Simulation summary

Calculations on KNO3 phase II with r²SCAN yield a high-frequency dielectric constant of 2.08. When Bi6Cu3S10I (Pnma) is measured, a = 17.476, b = 4.008, c = 27.391 Å (296 K, diffraction, on the paper's own axes). With optB88-vdW, we obtain for Bi6Cu3S10I (Pnma) a unit cell dimension a of 17.632 angstrom, a b of 4.024 angstrom and a lattice parameter c of 27.480 angstrom.